First-principles data

## Pb2Bi2S3Po2 (space group P-3m1)
r2SCAN+rVV10 results
calculated width of the largest electronic gap close to E<sub>F</sub>: 0.443 eV
calculated energy gap between occupied and unoccupied states: 0.443 eV

## chalcopyrite magnesium silicon arsenide, As-site Sn, 1 in 32
HSEsol results
calculated width of the largest electronic gap close to E<sub>F</sub>: 0.898 eV
calculated energy gap between occupied and unoccupied states: 0.898 eV
net μ<sub>spin</sub> per cell: 1 Bohr magnetons
highest spin moment of any atom: 0.295 Bohr magnetons
measured: undoped MgSiAs2 (I-42d): band gap = 1.83 eV